Calculated properties

We ran PBEsol on rhombohedral Nb2NiAl3 in R-3m and found that its lowest optical phonon at the zone centre (negative if imaginary) is 127.8 cm⁻¹. When tetragonal Ir3Co2 in I4/mmm is calculated with PET-OMat-S (machine-learned potential) (remark: without LO-TO splitting), the highest zone-center phonon is 245 cm⁻¹. When chalcopyrite zinc tin arsenide is calculated with rSCAN, the calculated band gap is 0.30 eV. As measured, ZnSnAs2 (I-42d) has a band gap of 0.7 eV. We ran HSEsol on Sc5Ag4Zn in P4/mmm and found that its volume is 19.3 Å³ per atom. We ran vdW-DF-C09 on GeH3Cl in Cmc21 (at 3 GPa) and found that its calculated band gap is 4.51 eV. We ran MACE-MPA-0 (machine-learned potential) on Y4Ti3O12 in R-3 and found that its lowest optical phonon at the zone centre (negative if imaginary) is -55.25 cm⁻¹. When trirutile-type lithium hexafluorotitanate (at 3 GPa) is calculated with PBEsol, the volume is 10.1 Å³ per atom. In experiments on Li2TiF6 (P42/mnm) at ambient pressure, the volume is 10.64 Å³/atom (diffraction). We ran r2SCAN on tetragonal Ba2Na3Se2Te2 in I4/mmm and found that its volume is 32.8 Å³ per atom.